| Crystal | Symmetry | Case | experiment | Theory | Theoretical energy band gap [eV] |
|---|---|---|---|---|---|
| tetragonal GaAl2P3 | I-4m2 | - | - | HSE06 | 2.28 |
| WMo2S3Se3 | Cm | sheet, 1 layer | - | rev-vdW-DF2 | 1.67 |
| trigonal Na5Li | P-3m1 | - | - | LAK | 0.00 |
| Zn3SO2 | Cmc21 | (110) surface, 15.5 Å film | - | PW91 | 1.55 |
| tetragonal AlGa2BP4 | P-42m | - | - | HSE03 | 1.68 |
| BaSnHf2O6 | Amm2 | - | - | AM05 | 3.42 |
| monoclinic InGa2Se3 | Cm | sheet, 1 layer | - | rev-vdW-DF2 | 1.57 |
| tetragonal InPb4Te5(100) | I4/mmm | 6.8 Å film | - | PBEsol | 0.00 |
| Cs2ScAsSe | P-6m2 | - | - | PBE0 | 0.81 |
| orthorhombic Cu2GeSe3(100) | - | 8.1 Å film | bulk Cu2GeSe3 (Imm2): band gap = 0.78 eV | PBE+D3(BJ) | 0.00 |
| orthorhombic LiC | Immm | - | - | HSE06@PBE | 4.63 |
| trigonal Cd2MgS3(11-20) | P3m1 | 8.2 Å film | - | TPSS | 2.37 |
| Cu2O | Pn-3m | (111) surface, 7.5 Å film | bulk Cu2O (Pn-3m): band gap = 2.2 eV (direct) | HSE03 | 1.65 |
| rhombohedral Hg2SeTe(11-20) | R3m | 9.0 Å film | - | HSEsol | 1.17 |
| anatase HfO2(100) | - | 7.9 Å film | bulk HfO2 (phase not stated): band gap = 5.65 eV (300 K) | PBE0@PBE | 6.79 |
| BiSbS2I2 | Pmc21 | - | - | HSE06@PBE | 2.25 |